Simulation summary

LDA predicts that zinc-blende GaP (space group F-43m) has a cell volume per atom of 19.7 Å3/atom. In the lab, it shows a volume of 20.24 Å³/atom (diffraction).
SCAN gives WMoN2 (space group P-6m2) (+2.4% biaxial strain in the (0001) plane) an average DOS within approximately ±0.4 eV of the Fermi level of 0.438 states/eV per atom.
optB86b-vdW gives a two-dimensional crystal of In4TeSeS2 (remark: doubtful) a conduction band minimum below the vacuum level of 4.68 eV.
MACE-MPA-0+D3(BJ) (machine-learned potential) gives In3GaSe2S2 (space group R3m) (+2% biaxial strain in the (0001) plane) an E_strain of 6.681 meV per atom and a mean in-plane normal stress in the tension-positive convention of 1.898 GPa.
PET-OMat-S+D3(BJ) (machine-learned potential) predicts that vacancy-ordered double perovskite Rb2SnBr6 (space group Fm-3m) has a cell volume per atom of 34.1 Å3/atom.
LDA gives HfSeTe (space group P-6m2) an average DOS within approximately ±0.2 eV of the Fermi level of 0.363 states/eV per atom.
PBE predicts that Na3LiI4 (space group R-3m) has an average electron effective mass of 0.28 m_e.
GFN1-xTB (tight binding) gives monoclinic AlB3N3P (space group Cm, No. 8) a wavenumber of the lowest-lying optical phonon at the Brillouin zone centre (negative if imaginary) of 46.69 cm-1.